Calculated properties

At the DFT (r2SCAN) level, Ta2Si [I4/mcm] shows a density of states within about 0.2 eV of the Fermi level of 0.500 states/eV per atom, a shear modulus (Hill average) of 119.6 GPa, a Young's modulus (Hill average) of 305.5 GPa, an elastic constant C11 of 358.1 GPa, an elastic constant C12 of 174.9 GPa and an elastic constant C13 of 159.1 GPa.

At the DFT (r2SCAN) level, TlMgYCl₆ [P312, trigonal] shows a hole mass (harmonic mean over directions) of 0.834 m_e.

According to HSEsol, AuLi₂Zn [F4̄3m, cubic] has a computed band gap of 0.00 eV.

At the hybrid DFT (HSE06) level, ordered GaP₀.₅Sb₀.₅ [I4̄2d, tetragonal] shows a formation energy of -0.35 eV/atom.

According to hybrid DFT (HSE06), NiAs-type SnCu (under biaxial strain of +1.2% in the (101̄0) plane) has a volume of 19.1 Å³/atom. In experiments on unstrained SnCu (P63/mmc), the volume is 19.33 Å³/atom (diffraction).

According to hybrid DFT (HSE06), RbKAuP [Ama2, orthorhombic] has a computed smallest direct gap of 1.559 eV.

At the DFT (PBEsol) level, InB₄PSb₄ [I4̄, tetragonal] shows a volume of 18.7 Å³/atom.

At the r2SCAN+rVV10 level, ordered GeS₁.₅Se₀.₅ [Pm, monoclinic] (under biaxial strain of +2% in the (100) plane) (remark: without LO-TO splitting) shows a highest zone-center phonon of 365 cm-1.